Calculated properties

Compound  Symmetry  Case  Functional  Remark  Result  measured
fluorite-type Ga2Pt  Fm-3m  -  PBEsol  -  elastic stiffness constant C44 29.63 GPa; Hill-averaged Poisson ratio 0.416; polycrystalline longitudinal elastic wave velocity vl 3.930 km/s; speed of sound (shear waves, polycrystal) 1.490 km/s; Debye temperature derived from elastic moduli 194.3 K  -
AsBiFe2K  I4mm  -  r²SCAN  doubtful: it includes the strain energy of another functional's geometry  E_f -0.07 eV/atom  -
Al2As2In2PSb  Pm  +2% biaxial strain in the (100) plane, other dimensions held  PBE  -  strain energy 8.034 meV/atom; avg. in-plane stress (+ = tension) 2.280 GPa  -
CuNaO  F-43m  -  SevenNet-0 (machine-learned potential)  -  V/N 12.6 Å3/atom  CuNaO (I4/m): volume = 15.31 Å³/atom (diffraction)
HfS4Zr  -  nanosheet  r²SCAN  doubtful  conduction-band effective mass 0.46 mₑ  -
Ga5InN3Sb3  Cm  -  LDA  -  density of states within about 0.4 eV of the Fermi energy 0.214 states/eV per atom  -
BiClCuSb  P3m1  -  HSE06  -  calculated band gap 0.97 eV  -
Si3C2Ge  I-4m2  -  PET-MAD-S 1.6 (machine-learned potential)  -  V/N 13.1 Å3/atom  -
Al5As6In  Cm  -  HSE06@PBE  -  calculated band gap 1.92 eV  -
Ge2CO6  C222  -  r²SCAN  -  calculated smallest valence-to-conduction band gap at the same k-point 4.103 eV  -
CoSe  P63/mmc  -1.2% uniaxial strain along [0001]  r²SCAN  -  V/N 14.3 Å3/atom  unstrained CoSe (P63/mmc): volume = 15.12 Å³/atom (diffraction)
NbW2  P-3m1  -  PBEsol+SOC  doubtful: it includes the strain energy of another functional's geometry  E_f 0.37 eV/atom  -
MgSnS2  P-6m2  -  HSE03  -  calculated band gap 0.30 eV  -
AlAsInP  P3m1  -  GW (G0W0@PBE)  -  calculated band gap 1.94 eV  -
alpha-BeO4S  -  -  PBE  -  a 4.603 angstrom; c-axis lattice parameter 6.971 angstrom; ρ_calc 2.362 g/cm3; mean distance to the closest neighbouring atom 1.507 angstrom; min. S–1NN distance 1.482 angstrom; longest S–X distance (X = first-shell neighbor) 1.482 angstrom  a = 4.493, c = 6.894 Å (tetragonal), density = 2.5 g/cm³ (tetragonal, 298 K)
CoFe15  Pm-3m  -  PBEsol  -  magnetic moment per atom 2.23 Bohr magnetons per atom  -
Hf2O8TiZr  Pmm2  at 5 GPa  PBE  -  V/N 10.7 Å3/atom  -
CoCrSmY2  Pnnm  -  PBE  -  E_f 0.09 eV/atom  -
Ba2LaAu3O7  Pmmm  -  r²SCAN  -  V/N 16.4 Å3/atom  -
C7Ge5  P3m1  -1% biaxial strain in the (0001) plane  GFN1-xTB (tight binding)  -  V/N 11.4 Å3/atom  -
GeN8Si4Zr  Pm  +3% uniaxial strain along [001]  mBJ  -  calculated band gap 3.15 eV  -
SSb2SeTe  -  nanosheet, +1.5% biaxial strain in its plane  PBE+D3(BJ)  -  lowest optical phonon frequency at Γ (imaginary shown as negative) 46.69 cm⁻¹  -
AgPd2AuIn2  P3m1  +0.8% biaxial strain in the (11-20) plane  PBEsol  -  density of states within about 0.2 eV of the Fermi energy 0.388 states/eV per atom; strain energy 1.202 meV/atom; avg. in-plane stress (+ = tension) 1.362 GPa  -
InIr  Pm-3m  +3% biaxial strain in the (001) plane, other dimensions held  PET-OMat-S (machine-learned potential)  -  strain energy 30.78 meV/atom; avg. in-plane stress (+ = tension) 9.029 GPa  -
HgY  Pm-3m  -  optB88-vdW  -  mean Fermi velocity ⟨vF⟩ 3.147 10⁵ m/s  -
Ag2AlGaSe4  Ama2  -  PBE  -  ΔE relative to the I-4 configuration 73.77 meV/atom  -
Ag2Al2S3Se  C2  +1.5% biaxial strain in the (001) plane  PBEsol  -  conduction-band effective mass 0.19 mₑ  -
CuAu-I ordered InGaAs2  P-4m2  -  LDA  -  V/N 25.2 Å3/atom  -
Nb2O8TaV  Cmm2  -  PBEsol  not the ground state  V/N 11.3 Å3/atom  -
HgSe4Zn3  Cm  -  PBEsol  -  direction-averaged hole mass mh (harmonic mean) 0.154 mₑ  -
Hf2O6PbSr  Pmm2  -  PBEsol  -  ρ_calc 8.806 g/cm3; mean distance to the closest neighbouring atom 2.152 angstrom; a 4.110 angstrom; b 8.243 angstrom; c-axis lattice parameter 4.163 angstrom; mean distance d_avg of the 12 nearest atoms from the Sr site 2.899 angstrom  -
C7Si  P-43m  -  LDA  -  V/N 6.7 Å3/atom  -